{"compound": "orthorhombic TiIrAl", "space_group": "Pnma, orthorhombic", "method": "r²SCAN", "E_form [eV per atom]": -0.9}
{"compound": "Y2ZrO2S2", "space_group": "P63/mmc", "method": "r²SCAN", "volume [Å³ per atom]": 17}
{"compound": "Cs4Sn3I2Br10", "space_group": "C2/m", "system": "gap: HSE06, wavelength: 1550, thickness: 500", "method": "r2SCAN+rVV10 with independent particles and HSE06's gap", "variation of the optical absorption onset with polarisation [eV]": 0.13, "α(1550 nm) [per μm]": 10.63, "photovoltaic efficiency limit for an absorber thickness of 500 nm [%]": 16.5, "independent-particle electronic dielectric constant": 8.02}
{"compound": "trigonal Na5ScO2F4", "space_group": "P-3m1, trigonal", "system": "compare: mixture", "method": "LDA", "V_0 (LDA) [Å³ per atom]": 11.23, "E_f (LDA) [eV per atom]": -2.986}
{"compound": "orthorhombic V5Co2B12", "space_group": "Immm, orthorhombic", "method": "PBE", "theoretical E_g [eV]": 0.0}
{"compound": "Cs2NbVBr6", "space_group": "P-6m2", "method": "r2SCAN+U+rVV10", "volumetric mass density [g/cc]": 4.72}
{"compound": "TcOCl2·2H2O", "space_group": "C2/m", "method": "r2SCAN+rVV10", "volume [Å³ per atom]": 12}
{"compound": "tetragonal LiOH", "space_group": "P4/nmm, tetragonal", "method": "r2SCAN+rVV10", "volumetric mass density [g/cc]": 1.56, "energy relative to competing phases [meV atom⁻¹]": 7, "atomisation energy per atom [eV per atom]": 3.93, "expt.": "density 1430 kg/m³, cohesive energy 3.8519 eV per atom (single crystal, atomization enthalpy at 298.15 K)"}
{"compound": "KTcF6", "space_group": "R-3", "method": "r2SCAN+rVV10", "E_form [eV per atom]": -2.6}
{"compound": "LiTiCo2H6", "space_group": "Fm-3m", "method": "r²SCAN", "volume [Å³ per atom]": 7}
{"compound": "monoclinic InAlCm2O6", "space_group": "P21/c, monoclinic", "method": "r²SCAN", "energy relative to competing phases [meV atom⁻¹]": 30}
{"compound": "hexagonal YCo3Zn2", "space_group": "P6/mmm, hexagonal", "method": "r²SCAN", "E_form [eV per atom]": -0.2}
{"compound": "orthorhombic KCuHfS3", "space_group": "Cmcm, orthorhombic", "method": "an optimally tuned hybrid with spin-orbit coupling", "theoretical E_g [eV]": 1.9, "expt.": "band gap 1.7 eV (powder, diffuse reflectance)"}
{"compound": "GdIrSn", "space_group": "P-62m", "method": "r2SCAN+rVV10", "volume [Å³ per atom]": 21}
{"compound": "hexagonal Mg3Pd", "space_group": "P63/mmc, hexagonal", "method": "PBE", "volume [Å³ per atom]": 20, "expt.": "Mg3Pd (P63cm): volume 19.39 Å³/atom (293 K, diffraction)"}
{"compound": "tetragonal La8Y4Pd2In3", "space_group": "I4/mmm, tetragonal", "method": "r²SCAN", "largest local moment [μ_B]": 0.17, "magnetization [T]": 0.09, "magnitude of the spin polarisation P at the Fermi energy [%]": 21, "magnetic energy difference ΔE = E_other − E_FM (lowest-energy other order) [meV per magnetic atom]": 5.4}
{"compound": "cubic TiCrRuGe", "space_group": "F-43m, cubic", "method": "PBE", "magnetic moment [μB/atom]": 0.5}
{"compound": "orthorhombic GeBr2", "space_group": "Pmn21, orthorhombic", "method": "r2SCAN+rVV10", "volumetric mass density [g/cc]": 4.25, "energy relative to competing phases [meV atom⁻¹]": 39, "atomisation energy per atom [eV per atom]": 2.87}
{"compound": "orthorhombic La4Cu3MoO12", "space_group": "Pmmn, orthorhombic", "method": "r²SCAN", "E_form [eV per atom]": -2.6}
{"compound": "tetragonal ScTiN2", "space_group": "I41/amd, tetragonal", "method": "r²SCAN", "magnetic moment [μB/atom]": 0.0}
{"compound": "tetragonal LaIrBe", "space_group": "P4/nmm, tetragonal", "method": "PBE", "magnetic moment [μB/atom]": 0.0}
{"compound": "hexagonal Ti2Ta3Si3", "space_group": "P63/mcm, hexagonal", "system": "compare: mixture", "method": "PBEsol against the same mixture", "PBEsol energy relative to the mixture of competing phases [meV atom⁻¹]": 36}
{"compound": "orthorhombic ScZrNi2", "space_group": "Amm2, orthorhombic", "method": "r²SCAN", "volumetric mass density [g/cc]": 6.42, "energy relative to competing phases [meV atom⁻¹]": 15, "atomisation energy per atom [eV per atom]": 5.20, "density of states at the Fermi energy [per eV per atom]": 0.62}
{"compound": "rhombohedral WTeO6", "space_group": "R-3, rhombohedral", "method": "r2SCAN+D4", "volumetric mass density [g/cc]": 7.06, "energy relative to competing phases [meV atom⁻¹]": 21}